{"formula": "ZrCoSi (zirconium cobalt silicide)", "sg": "Pnma, No. 62", "case": "biaxial ε∥ = -1.5%, (100) plane", "xc": "DFT-r2SCAN", "D(E) averaged from about 0.4 eV below to about 0.4 eV above EF [states/eV per atom]": 0.639, "total energy per atom referenced to zero strain [meV per atom]": 7.556, "average in-plane normal stress (+ tensile, − compressive) [GPa]": -5.645}
{"formula": "Pb2Hf7O16", "sg": "R-3", "case": "+1.8% shear strain between [1-100] and [0001]", "xc": "DFT-PBEsol", "remark": "doubtful", "electron effective mass [m0]": 0.77}
{"formula": "Y₃TiO (yttrium titanium oxide)", "sg": "Pm3̄m, No. 221", "xc": "DFT-r2SCAN", "elastic stiffness constant C44 [GPa]": 60.60, "largest local magnetic moment (spin contribution) [μ_B]": 1.383, "ν_VRH": 0.260, "longitudinal wave velocity of the polycrystalline aggregate [km s⁻¹]": 5.144, "transverse sound velocity vt of the polycrystalline aggregate [km s⁻¹]": 2.928, "Debye temperature from elastic constants [K]": 343.2}
{"formula": "FePbTeO₆", "sg": "P3̄1c, No. 163", "xc": "mBEEF", "remark": "doubtful: it includes the strain energy of another functional's geometry", "energy relative to the P312 ordering [meV per atom]": -1.023}
{"formula": "α-hexalithium uranate", "xc": "DFT-HSE06", "theoretical band gap Eg [eV]": 4.16}
{"formula": "Sr₂NiPdS₄ (strontium nickel palladium sulfide)", "sg": "C2/m, No. 12", "xc": "PET-OMat-S (machine-learned potential)", "remark": "without LO-TO splitting", "highest phonon wavenumber at q = 0 (without LO–TO splitting) [cm^-1]": 345}
{"formula": "AgGaSO", "sg": "C2", "xc": "B1WC", "remark": "doubtful: a label or description may not fit the structure that was computed", "theoretical band gap Eg [eV]": 1.07}
{"formula": "InGa₂AuP₄ (indium gallium gold phosphide)", "sg": "P4̄2m, No. 111", "xc": "GFN1-xTB (tight binding)", "softest optical mode frequency at q = 0 (negative if unstable) [cm^-1]": 57.34}
{"formula": "zinc-blende gallium nitride", "sg": "F4̄3m, No. 216", "case": "under uniaxial strain of +0.8% in the [110] direction", "xc": "CAM-B3LYP", "theoretical direct band gap [eV]": 6.019, "total energy per atom referenced to zero strain [meV per atom]": 0.693, "uniaxial stress (tension positive) [GPa]": 2.552, "lab value": "unstrained GaN (cubic, F-43m): band gap 3.3 eV"}
{"formula": "intermetallic Fe₂CoPd₃", "sg": "P2/m, No. 10", "xc": "PET-OMat-S (machine-learned potential)", "Voigt–Reuss–Hill shear modulus [GPa]": 71.59, "Young's modulus (Voigt–Reuss–Hill average) [GPa]": 184.4, "ν_VRH": 0.288, "longitudinal wave velocity of the polycrystalline aggregate [km s⁻¹]": 4.918, "transverse sound velocity vt of the polycrystalline aggregate [km s⁻¹]": 2.685, "Debye temperature from elastic constants [K]": 373.0}
{"formula": "Mn6ZnSnN2", "sg": "P4/mmm", "case": "+3% uniaxial strain along [100], other dimensions held", "xc": "DFT-r2SCAN", "magnetic moment per atom [Bohr magnetons per atom]": 2.10}
{"formula": "IrPd3", "sg": "Pm-3m", "case": "on the lattice of IrRh3", "xc": "MS2", "remark": "doubtful", "D(E) averaged from about 0.2 eV below to about 0.2 eV above EF [states/eV per atom]": 1.113, "mean carrier speed at the Fermi energy [10⁵ m/s]": 3.685}
{"formula": "Fe3Co3Ni2", "sg": "Fmmm", "xc": "DFT-r2SCAN", "remark": "doubtful: it relaxed to a cell whose proportions differ from the given one's by over 8%", "E_f [eV per atom]": -0.08}
{"formula": "post-perovskite ferric oxide", "case": "biaxial ε∥ = -0.8%, (001) plane", "xc": "DFT-PBEsol", "remark": "doubtful", "cell volume per atom [Å^3/atom]": 8.5, "lab value": "unstrained Fe2O3 (R-3c): volume 10.06 Å³/atom (diffraction)"}
{"formula": "intermetallic YCd₂", "sg": "Cmcm, No. 63", "xc": "rVV10", "remark": "doubtful: it includes the strain energy of another functional's geometry", "E_f [eV per atom]": -0.27}
{"formula": "PdPt4", "sg": "C2/m", "xc": "DFT-r2SCAN", "d_min(Pd–first shell) [Å]": 2.771, "distance from Pd to its farthest first-shell neighbor [Å]": 2.795}